Simulation summary

Formula	Symmetry	System	measured	Functional	Remark	Result
Cd2SnSiP4	#82	-	-	DD-r2SCANH with spin-orbit coupling	-	theoretical VBM–CBM gap 2.1 eV
Ag2ZnSiS4	Pc	-	-	HSE06 with spin-orbit coupling	-	ΔE_g (smallest vertical gap minus band gap, HSE06 with SOC) 0.11 eV; SOC-induced band gap narrowing (HSE06) 0.01 eV
Ti3TaIn2	#123	-	-	DFT (r2SCAN)	-	density ρ 8.24 g cm⁻³; E_hull (compound itself excluded from the hull) 15 meV per atom; N(E_F) 0.47 per eV per atom
CaZn11	#141	(2 1 0) facet	-	DFT (r2SCAN)	-	non-dissociative CO2 adsorption energy with the r2SCAN functional -0.57 eV
GeSeCl2	#52	Ga_Ge center	-	r2SCAN+rVV10, against HSE06's band edges	-	min(E_T − E_V, E_C − E_T) for the deepest defect level 1.59 eV; dopant acceptor ionisation energy from the valence-band edge 1.59 eV
SnVO4	Cmmm	-	-	DFT (r2SCAN)	-	shear elastic modulus 117 GPa; E 301 GPa
Zr4TaN4	#87	-	-	r2SCAN+rVV10	-	density ρ 8.64 g cm⁻³; E_hull (compound itself excluded from the hull) 74 meV per atom; E_coh 7.45 eV/atom; N(E_F) 0.28 per eV per atom
Y3C	#71	-	-	optB86b-vdW	-	density ρ 4.65 g cm⁻³; E_hull (compound itself excluded from the hull) 57 meV per atom; N(E_F) 1.38 per eV per atom
Tl3InS2	#157	-	-	r2SCAN+rVV10	-	net magnetization 0.0 μB/atom
GeSi3O8	#154	-	-	hybrid DFT (HSE06)	-	theoretical VBM–CBM gap 7.0 eV
Sc2Zr2N3	#12	(3 1 -1) facet	-	DFT (r2SCAN)	on (31−1), with the saddle 0.52 eV below the gas	dissociative adsorption barrier of gas-phase H2O (r2SCAN) 0.00 eV
Cu3ZnV4O14	#1	-	-	r2SCAN+U	-	maximum atomic magnetic moment μ_max 0.67 μB; saturation magnetic polarisation J_s 0.04 T; energy gain of the FM state over the most stable alternative spin configuration -10 meV per magnetic atom
LiGeBO4	#82	-	-	hybrid DFT (HSE06)	-	theoretical min. direct gap 7.06 eV; bandgap calculated with spin–orbit coupling (SOC) 6.78 eV
Ba2Fe2OS2F2	#139	-	-	r2SCANh	-	theoretical min. direct gap 2.27 eV; bandgap calculated with spin–orbit coupling (SOC) 2.20 eV; density ρ 5.17 g cm⁻³; E_hull (compound itself excluded from the hull) 11 meV per atom
NbCoSn half-Heusler	-	(1 1 0) facet, ISPIN = 1	-	DFT (r2SCAN)	-	surface formation energy 2.3 J m-2
Li2SrGeS4	I-42m	-	volume = 20.73 Å³/atom (293 K, diffraction)	HSE06+D3	-	atomic volume 20 Å^3/atom
CuMg2GaS4	#121	-	-	DFT (r2SCAN)	-	net magnetization 0.0 μB/atom
Ba3ZnON2	P4/mmm	(110) surface	-	r2SCAN+rVV10	-	ionization potential (IP) 2.4 eV
Mn6Fe7	#2	-	-	DFT (r2SCAN)	-	net magnetization 0.0 μB/atom
Cs2Mg3SnP4	#8	-	-	r2SCAN+rVV10	-	ΔH_f -0.7 eV/atom
Cd3ZnTe4	#121	-	-	the study of doping limits (r2SCAN, against HSE06's band edges)	-	n-type Fermi-level limit below E_C -0.25 eV; p-type doping limit above the VBM -0.32 eV
Fe3Pd4Cu	#123	-	-	DFT (r2SCAN)	-	net magnetization 1.3 μB/atom
Mg4CdTe5	#156	Si_Te center	-	the study of a defect (r2SCAN+rVV10, against HSE06's band edges)	-	defect formation energy E_f (E_F at midgap, most favorable chemical potentials) 2.60 eV
NaTlO2	R-3m	-	-	r2SCAN+rVV10	-	theoretical min. direct gap 1.16 eV
Ni3Cu4Zn	C2/m	(31-1) surface	-	RPBE	relaxed again to a volume 9% larger than its try's	RPBE ΔE_ads(*H) -0.49 eV
Sc4InN3	#194	-	-	r2SCAN+rVV10	-	ΔH_f -1.8 eV/atom
Cu5O2(AsO4)2	#2	-	-	r2SCAN+U	-	shear elastic modulus 40 GPa; E 101 GPa
Hg5Te4Se	#156	-	-	r2SCAN+rVV10	-	net magnetization 0.0 μB/atom
CaPd3O4	#223	neutral v_O center	-	DFT (r2SCAN)	-	change in total cell magnetization due to one vacancy 0.00 μB
keutschite (AgCu2AsS4)	-	-	-	hybrid DFT (HSE06)	-	net magnetization 0.0 μB/atom
Mg7Al22O40	Cm	interstitial Na	-	r2SCAN, against HSE06's band edges	-	donor ionization energy 0.85 eV; min(E_T − E_V, E_C − E_T) for the deepest defect level 0.85 eV; acceptor level position above E_v 4.74 eV
Si2BAs	#122	H_i center	-	the study of a defect (r2SCAN, against HSE06's band edges)	-	defect formation energy E_f (E_F at midgap, most favorable chemical potentials) 1.71 eV